Calculated properties

Compound, Symmetry, System, Functional, Remark, Result, experiment
GaBN₂, Aem2, -, GLLB-SC, -, computed band gap 4.41 eV, -
NiV₁₁, Immm, -, DFT-r2SCAN, -, bulk modulus 198 GPa, -
TiNb2Pt4Al, R-3m, -, DFT-HSE06, -, computed band gap 0.00 eV, -
Ga₂ZnIr₂Co₂Mn, P4mm, -, DFT-r2SCAN, -, density 12.44 g/cm³; mean distance to the nearest neighbour 2.516 Å; lattice constant a 4.168 Å; lattice constant c 5.855 Å; mean distance from the Mn site to its 14 nearest neighbours 2.718 Å, -
Ga₂MgAg₂Y₂, P1̄, P-1 order, PET-OMat-S (machine-learned potential), -, shear modulus (Hill average) 28.47 GPa; Young's modulus (Hill average) 74.99 GPa; highest zone-centre vibration of the computed cell 284.3 cm⁻¹; energy relative to the C2/m order 42.07 meV/atom; Poisson's ratio (Hill average) 0.317; longitudinal speed of sound in a polycrystal 4.142 km/s, -
C₂H₃AuClN, P2₁/m, at 1.5 GPa, HSE06+D3(BJ), -, lowest optical phonon at the zone centre (negative if imaginary) 28.56 cm⁻¹, -
In₃Fe₂, P3̄m1, -, DFT-PBEsol, -, density of states within about 0.2 eV of the Fermi level 0.514 states/eV per atom; spin polarisation near the Fermi level -46.01 %; largest spin moment on one atom 2.264 μB, -
GeBi₂Te₄, R3̄m, -, GFN1-xTB (tight binding), -, volume 28.2 Å³ per atom, volume 29.61 Å³/atom (diffraction)
WTa₂SiC₄, P3m1, +2.25% biaxial strain in the (0001) plane, DFT-PBEsol, -, volume 13.0 Å³ per atom, -
Sr7Bi3O2, I4/mmm, -, DFT-PBEsol, -, lattice constant a 4.991 Å; lattice constant c 28.34 Å; density 5.984 g/cm³; mean distance to the nearest neighbour 2.852 Å, -
GaWP, C2, -, DFT-PBEsol, doubtful: it relaxed to a cell whose proportions differ from the given one's by over 8%, energy of formation -0.11 eV per atom, -
cadmium tin arsenide (CdSnAs₂), Ama2, +1.5% biaxial strain in the (001) plane, DFT-r2SCAN, -, lattice constant a 8.818 Å; lattice constant b 8.797 Å; lattice constant c 11.91 Å; density 5.480 g/cm³; mean distance to the nearest neighbour 2.615 Å; shortest distance from Sn to its first shell of neighbours 2.551 Å, "unstrained CdSnAs2 (chalcopyrite, I-42d): density 5.72 g/cm³"
AgAuLa₂Mg₄, Amm2, Amm2 order with 44% unlike pairs, DFT-r2SCAN, -, density of states within about 0.4 eV of the Fermi level 0.597 states/eV per atom; energy relative to the Amm2 order with 67% unlike pairs -1.155 meV/atom, -
Na2HgMnCl6, R3, -, vdW-DF-cx, doubtful, hole mass (harmonic mean over directions) 1.264 m_e, -
RhZrAs, P4/nmm, -, DFT (LDA), doubtful: it includes the strain energy of another functional's geometry, energy of formation -0.46 eV per atom, -
PbN3Br, P21/m, -, LAK, -, onset of strong absorption (10 per μm) 3.553 eV; reflectance at 589 nm 18.30 %; refractive index at 589 nm 2.495; extinction coefficient at 589 nm 0.000; refractive index at 193 nm 1.670; extinction coefficient at 193 nm 1.752, -
HgCu₂GeSeS₂Te, Cm, -, DFT-r2SCAN, -, volume 22.8 Å³ per atom, -
TiPt₃TeSe₇, Cm, +1.6% biaxial strain in the (001) plane, r2SCAN+D3(BJ), -, "density of states within about 0.4 eV of the Fermi level 0.171 states/eV per atom; energy relative to the unstrained cell 2.484 meV/atom; mean in-plane stress, positive in tension 1.171 GPa", -
RhSn2, Cmce, -1% biaxial strain in the (010) plane, SCAN, -, density of states within about 0.4 eV of the Fermi level 0.335 states/eV per atom, -
Al₅InP₅Sb, Cm, -, TASK, doubtful, hole mass (harmonic mean over directions) 0.335 m_e, -
RhCo₂Nb₃, Cm, at 6 GPa, DFT-PBEsol, -, volume 13.9 Å³ per atom, -
CH₄N₂O, P2₁/c, -, HSE06+D3, -, computed band gap 6.31 eV, -
C₁₈H₁₄O₂Se₂, P1̄, -, r2SCAN+D3(BJ), without LO-TO splitting, top optical phonon 3185 cm⁻¹, -
AgPt₆Zr, Cmmm, Cmmm order, DFT-PBEsol, -, computed band gap 0.00 eV, -